Calculated properties

yttrium orthoniobate (P-4m2, tetragonal), at 4 GPa | DFT-r2SCAN (remark: doubtful) | m_h* (harmonic average over directions) 1.329 mₑ
In2Ga2AlP5 (Cm), +2% biaxial strain in the (010) plane, other dimensions held | DFT-PBEsol | m_h* (harmonic average over directions) 0.193 mₑ | E(ε) − E(0) 9.645 meV/atom | average in-plane normal stress (+ tensile, − compressive) 3.439 GPa
tungsten molybdenum sulfide WMo3S8 (P-6m2, hexagonal), +0.75% uniaxial strain parallel to [11-20] | DFT (LDA) | m_h* (harmonic average over directions) 0.709 mₑ
Cd2Zn2S3Se (P3m1), on the lattice of Mg2Zn2S3Se | GLLB-SC | m_h* (harmonic average over directions) 0.419 mₑ
HfZrGe2O8 (I-4m2, tetragonal) | DFT-PBEsol | m_h* (harmonic average over directions) 2.330 mₑ
sodium gold oxide Na3AuO (Pm-3m, cubic) | DFT-PBEsol | m_h* (harmonic average over directions) 0.612 mₑ | Hill shear modulus 21.77 GPa | isotropic Young's modulus in the Voigt–Reuss–Hill (VRH) scheme 53.94 GPa | elastic constant C11 68.77 GPa | elastic constant C12 17.29 GPa
W2Mo2S7Se (Pm, monoclinic) | GFN1-xTB (tight binding) | m_h* (harmonic average over directions) 0.812 mₑ | Hill shear modulus 33.06 GPa | isotropic Young's modulus in the Voigt–Reuss–Hill (VRH) scheme 82.96 GPa | Poisson's ratio (Voigt–Reuss–Hill average) 0.255
3R-WS2 (R3m), +2% uniaxial strain along [0001], other dimensions held | GFN1-xTB (tight binding) | m_h* (harmonic average over directions) 0.680 mₑ | E(ε) − E(0) 1.427 meV/atom | uniaxial stress σ (positive in tension) 1.258 GPa; vs experiment: WS2 (single-layer 2H, P63/mmc): hole mass 0.45 m_e (monolayer, doped, 85 K, ARPES)
WMoS2Se2 (Pm, monoclinic), biaxial ε_∥ = +3%, (001) plane | GFN1-xTB (tight binding) | m_h* (harmonic average over directions) 0.520 mₑ | E(ε) − E(0) 18.77 meV/atom | average in-plane normal stress (+ tensile, − compressive) 5.295 GPa
Ga4B3P7 (Cm, monoclinic), +3% uniaxial strain parallel to [001] | DFT-PBEsol | m_h* (harmonic average over directions) 0.270 mₑ
Ba2ZnWO6 (Fm-3m), -1.2% uniaxial strain along [110] | WC (remark: doubtful) | m_h* (harmonic average over directions) 0.836 mₑ
Sb4S4BrI3 (Pm, monoclinic), +0.5% uniaxial strain parallel to [001] | PBE+D3 | m_h* (harmonic average over directions) 1.004 mₑ